In experiments on undoped KTaO3 (Pm-3m), the band gap is 3.5 eV (powder, diffuse reflectance). With GGA-PBEsol, we obtain for a neutral Li interstitial in KTaO3 (C2/m) (30-atom cell) a calculated largest spacing between adjacent energy levels near the Fermi level of 4.098 eV and a calculated HOMO-LUMO energy gap ΔE_HL of 0.000 eV.
With PET-OMat-S (machine-learned potential), we obtain for HfZrTi₂Te₈ (C2/m) (remark: doubtful: it includes the strain energy of another functional's geometry) a ZrTiTe₄–HfTiTe₄ mixing energy (P2/m endmembers as reference) of -0.160 meV/atom.
Calculations on a sheet of NiSe (R-3m) (1 layer) with rVV10 yield a ΔH_f of -0.13 eV/atom.
Calculations on Cu4AlInS6 (Cm) with AM05 yield a N(E) within ~0.4 eV of E_F of 0.525 states/eV per atom.
Calculations on Hf₃Te (110) (I4̄) (film thickness 7.9 Å) with r²SCAN yield a N(E) within ~0.2 eV of E_F of 0.770 states/eV per atom.
With GGA-PBEsol, we obtain for a (001) film of La2SnO (about 9 Å thick (on the ordered crystal's own axes), with Lu for the outermost La) an average nearest-neighbor distance of 2.483 Å, a z_max − z_min of the atomic positions of 5.764 Å and a nearest-neighbor distance between a substituted site and the rest of the film of 2.049 Å.
With mBEEF, we obtain for a V_Bi⁰ center in K₂NaBi (P6₃/mmc) (32-atom simulation cell, with respect to the elemental phases) (remark: doubtful: it includes the strain energy of another functional's geometry) a formation energy E_f of 2.86 eV.
With N12, we obtain for a Hᵢ⁰ center in YPd₆Al (P4/mmm) (32-atom supercell) a N(E) within ~0.4 eV of E_F of 0.582 states/eV per atom.
With HSE, we obtain for Ta₉Zn₂Pd₂₅ (Cm) (dopants close together) a N(E) within ~0.4 eV of E_F of 0.312 states/eV per atom.
With HSE, we obtain for a neutral Nb vacancy in Zr3Nb2Sn3 (P63/mcm) (32-atom cell, from the pure elements) (remark: doubtful: it includes the strain energy of another functional's geometry) a formation energy E_f of 1.95 eV.
With vdW-DF-cx, we obtain for WSi₂C₃ (Imm2) a calculated VBM–CBM gap of 0.00 eV.
Calculations on Sr₂MgSb₂ (010) (Cmc2₁) (film thickness 8.8 Å) with HSEsol yield a calculated VBM–CBM gap of 1.33 eV.